Computed values

rutile FeF2, -0.5% uniaxial strain along [001] by PBE => volume per atom 12.5 Å^3/atom [expt.: unstrained FeF2 (P42/mnm): volume = 12.17 Å³/atom (diffraction)]
PbTiO3 (lead titanium oxide) [#221], at 8 GPa by BLYP => volume per atom 12.4 Å^3/atom [expt.: PbTiO3 (P4mm) at ambient pressure: volume = 12.68 Å³/atom (298 K, diffraction)]
BaPbTi2O6 (barium lead titanium oxide) [#123] by AM05 => volume per atom 12.4 Å^3/atom
Mg4TiSiO8 [#156] by PBEsol => volume per atom 10.9 Å^3/atom
RbLaAsCl [#160], +0.5% biaxial strain in the (0001) plane by SevenNet-0 (machine-learned potential) => volume per atom 34.5 Å^3/atom
Cu [R-3m] by PET-OMAD-S (machine-learned potential) => volume per atom 11.3 Å^3/atom [expt.: Cu (Fm-3m): volume = 11.79 Å³/atom (293 K, diffraction)]
SnGe3O8 [#148] by PBEsol => volume per atom 9.3 Å^3/atom
MoW3S8 (molybdenum tungsten sulfide) [#160], -0.75% biaxial strain in the (0001) plane by SevenNet-l3i5+D3(BJ) (machine-learned potential) => volume per atom 17.1 Å^3/atom
Ge9Si [#160] by PET-OMAD-S (machine-learned potential) => volume per atom 22.5 Å^3/atom
TlSe-type TlInSe2 by PBEsol => volume per atom 27.2 Å^3/atom [expt.: volume = 27.77 Å³/atom (diffraction)]
K3As (potassium arsenide) [#225], +1% biaxial strain in the (110) plane by LDA => volume per atom 30.4 Å^3/atom [expt.: unstrained K3As (P63/mmc): volume = 36.99 Å³/atom (diffraction)]
hcp Hf by PBE => volume per atom 22.4 Å^3/atom [expt.: volume = 22.38 Å³/atom (diffraction)]
kesterite Cu2ZnSnS4 by revPBE => volume per atom 21.4 Å^3/atom [expt.: volume = 20.02 Å³/atom (293 K, diffraction)]
CdZnO2 (cadmium zinc oxide) [#160] by PET-OMat-S (machine-learned potential) => volume per atom 14.6 Å^3/atom
KNO3 [#155] by LDA => volume per atom 15.6 Å^3/atom [expt.: KNO3 (R3m): volume = 15.04 Å³/atom (123 K, diffraction)]
MgCuZn4O6 (magnesium copper zinc oxide) [#156], -1.5% biaxial strain in the (0001) plane by PBE => volume per atom 12.1 Å^3/atom
CaZnPF [#187], at 6 GPa by LDA => volume per atom 20.3 Å^3/atom
CsGaOSe [#25], at 1 GPa by PBEsol => volume per atom 24.4 Å^3/atom
ZrSnSSe3 [P3m1], -1% biaxial strain in the (0001) plane by CHGNet 0.3.0+D3(BJ) (machine-learned potential) => volume per atom 23.6 Å^3/atom
Pt2GeSi [Pmc21] by PET-OMat-S (machine-learned potential) => volume per atom 16.1 Å^3/atom
MgO [P42/mnm] by PET-MAD-S 1.6 (machine-learned potential) => volume per atom 12.4 Å^3/atom [expt.: MgO (Fm-3m): volume = 9.34 Å³/atom (300 K, diffraction)]
La-Au-Al compound LaAuAl3 [#107], at 6 GPa by LDA => volume per atom 18.9 Å^3/atom
ZrS2 (zirconium sulfide) [#164], -1.5% biaxial strain in the (0001) plane by PET-OMat-S+D3(BJ) (machine-learned potential) => volume per atom 21.3 Å^3/atom
Ta-Cu compound TaCu [#187] by PBE => volume per atom 15.5 Å^3/atom
Ag2CO3 [#11], +3% biaxial strain in the (100) plane by vdW-DF-C09 => volume per atom 12.4 Å^3/atom [expt.: unstrained Ag2CO3 (P21/m): volume = 12.57 Å³/atom (diffraction)]
alpha-LiAlO2, -1.2% biaxial strain in the (0001) plane by PBEsol => volume per atom 7.9 Å^3/atom [expt.: unstrained LiAlO2 (P41212): volume = 10.43 Å³/atom (345 K, diffraction)]
NaLiS2 (sodium lithium sulfide) [#194], +3% biaxial strain in the (0001) plane by RPBE => volume per atom 22.1 Å^3/atom
ZrSi2N4 [#6], +2% uniaxial strain along [100] by GFN1-xTB (tight binding) (remark: doubtful: it relaxed to a cell whose proportions differ from the given one's by over 8%) => volume per atom 12.3 Å^3/atom
AgPdSi2 (silver palladium silicide) [#63] by PBE => volume per atom 16.6 Å^3/atom
TaW2MoN4 (tantalum tungsten molybdenum nitride) [#164] by PBEsol => volume per atom 10.1 Å^3/atom
TaNb3As2Sb2 [#25] by PET-OMat-S (machine-learned potential) => volume per atom 19.7 Å^3/atom
Mo4Se5S3 [#8] by rev-vdW-DF2 => volume per atom 19.6 Å^3/atom